We ran HSE06 hybrid DFT on CuInS₃Sr (space group Cmcm) and found that its theoretical maximum gap around the Fermi energy is 1.606 eV and its theoretical energy gap between occupied and unoccupied states is 1.606 eV.
We ran DSH on gold at the tantalum position (Au(Ta)) in beta-NOTa (1 in 8) and found that its theoretical maximum gap around the Fermi energy is 1.856 eV and its theoretical energy gap between occupied and unoccupied states is 1.856 eV. In the lab, undoped NOTa (P21/c) shows a band gap of 2.29 eV.
When a neutral sulfur vacancy defect (v(S)) (site 2 of 2) in K₂Mn₃S₄ (space group P2/c) (36-atom cell) is calculated with r²SCANh (remark: not the ground state), the theoretical maximum gap around the Fermi energy is 1.558 eV, the theoretical energy gap between occupied and unoccupied states is 1.558 eV, the net μ_spin per cell is 60 μ_B and the maximum local spin moment is 4.499 μ_B.
We ran HISS on Sb2S3 (space group P-1) and found that its theoretical maximum gap around the Fermi energy is 2.947 eV and its theoretical energy gap between occupied and unoccupied states is 2.947 eV. Experiment gives Sb2S3 (orthorhombic stibnite, Pnma) a band gap of 1.7 eV (single crystal, optical absorption).
When Al₂InN₃ (space group Cc) is calculated with HSE06 hybrid DFT, the theoretical maximum gap around the Fermi energy is 3.233 eV and the theoretical energy gap between occupied and unoccupied states is 3.233 eV.
When S substituting for O (site 1 of 2) in Ba2SrO3 (space group Fddd) (1 in 12) is calculated with HISS, the theoretical maximum gap around the Fermi energy is 4.355 eV and the theoretical energy gap between occupied and unoccupied states is 4.355 eV.
We ran r²SCAN+rVV10 on Ba substituting for Ta in M-YTaO4 (space group C2/c) (1 in 4) and found that its theoretical maximum gap around the Fermi energy is 2.842 eV and its theoretical energy gap between occupied and unoccupied states is 0.000 eV. In experiments on undoped YTaO4 (C2/c), the optical gap is 5.0 eV (single crystal, absorption edge from Tauc plots of polarized transmittance).
When gold at the gallium position (Au(Ga)) (site 1 of 2) in γ-GaSe (space group R3m) (1 in 14) is calculated with HISS, the theoretical maximum gap around the Fermi energy is 1.068 eV and the theoretical energy gap between occupied and unoccupied states is 0.541 eV. As measured, undoped GaSe (R3m) has a band gap of 2.0 eV.
We ran DFT-LDA on CsCu₃O₂ (space group P3̄m1) and found that its theoretical maximum gap around the Fermi energy is 1.502 eV and its theoretical energy gap between occupied and unoccupied states is 1.502 eV.
We ran r2SCAN meta-GGA on antimony at the manganese position (Sb(Mn)) in GeIn₂MnO₆ (space group R3) (1 in 4) (remark: doubtful: the moment doesn't fit the electron count, so bands are partly filled on this k-mesh) and found that its theoretical maximum gap around the Fermi energy is 1.237 eV and its theoretical energy gap between occupied and unoccupied states is 0.000 eV.
We ran HSE06+D3 on a neutral hydrogen vacancy defect (v(H)) (site 2 of 2) in Br₃ClH₂Sc₂ (space group P3m1) (32-atom cell) and found that its theoretical maximum gap around the Fermi energy is 2.183 eV, its theoretical energy gap between occupied and unoccupied states is 1.094 eV, its net μ_spin per cell is 1 μ_B and its maximum local spin moment is 0.207 μ_B.
When ordered CdS₀.₅Se₀.₅ (space group Pmm2) is calculated with GGA-PBEsol, the theoretical maximum gap around the Fermi energy is 0.579 eV and the theoretical energy gap between occupied and unoccupied states is 0.579 eV.
When fergusonite GdO₄Ta (space group C2/c) is calculated with r²SCAN-L, the theoretical maximum gap around the Fermi energy is 3.746 eV and the theoretical energy gap between occupied and unoccupied states is 3.746 eV.
When neutral cesium on the rubidium site (Cs(Rb)) in Cd₂CsP₂Rb (space group P3̄m1) (24-atom cell) is calculated with GW (G0W0@r²SCAN), the theoretical maximum gap around the Fermi energy is 0.998 eV and the theoretical energy gap between occupied and unoccupied states is 0.998 eV.
When Sn8GeSi7 (space group P-4) is calculated with r²SCAN50, the theoretical maximum gap around the Fermi energy is 2.441 eV and the theoretical energy gap between occupied and unoccupied states is 2.441 eV.
When Si substituting for Al (site 2 of 3) in Ga5Al3Sb8 (space group Cm) (1 in 6) is calculated with HSE06 hybrid DFT, the theoretical maximum gap around the Fermi energy is 0.524 eV and the theoretical energy gap between occupied and unoccupied states is 0.000 eV.
When lutetium at the magnesium position (Lu(Mg)) in cubic GeMg₂ (1 in 32) is calculated with r²SCAN+D3(BJ)-ATM+SOC, the theoretical maximum gap around the Fermi energy is 0.477 eV and the theoretical energy gap between occupied and unoccupied states is 0.000 eV. Measurements on undoped GeMg2 (CaF2 type, Fm-3m) find a band gap of 0.57 eV (indirect, optical).
We ran DD-r²SCANH on mercury at the zinc position (Hg(Zn)) (site 2 of 2) in Cd₂MgO₅Zn₂ (space group Cm) (1 in 6) and found that its theoretical maximum gap around the Fermi energy is 2.294 eV and its theoretical energy gap between occupied and unoccupied states is 2.294 eV.
When trirutile-type MgO₆Ta₂ is calculated with GW (G0W0@r²SCAN), the theoretical maximum gap around the Fermi energy is 4.522 eV and the theoretical energy gap between occupied and unoccupied states is 4.522 eV. Measurements on it find a band gap of 4.28 eV (absorption edge in optical transmission).
When tungsten at the molybdenum position (W(Mo)) (site 1 of 2) in Mo₂O₉Zn₃ (space group P2₁/m) (1 in 4) is calculated with SCAN0, the theoretical maximum gap around the Fermi energy is 5.478 eV and the theoretical energy gap between occupied and unoccupied states is 5.478 eV.
We ran r²SCANh on monoclinic O₄WZn and found that its theoretical maximum gap around the Fermi energy is 4.214 eV and its theoretical energy gap between occupied and unoccupied states is 4.214 eV.
We ran mTASK on a neutral aluminum vacancy defect (v(Al)) (next to 2 As and 2 Sb) in Al₂AsGa₂Sb₃ (space group P1) (32-atom cell) and found that its theoretical maximum gap around the Fermi energy is 1.454 eV and its theoretical energy gap between occupied and unoccupied states is 0.000 eV.
We ran r²SCAN+rVV10 on a neutral Cu vacancy in CuAuF5 (space group C2/c) (28-atom cell) and found that its theoretical maximum gap around the Fermi energy is 0.886 eV and its theoretical energy gap between occupied and unoccupied states is 0.233 eV.
We ran GGA-PBEsol on a neutral nitrogen vacancy defect (v(N)) (next to 2 Al, 2 In and 2 Sc) in AlInN₄Sc₂ (space group Cmmm) (48-atom cell) and found that its theoretical maximum gap around the Fermi energy is 0.766 eV and its theoretical energy gap between occupied and unoccupied states is 0.000 eV.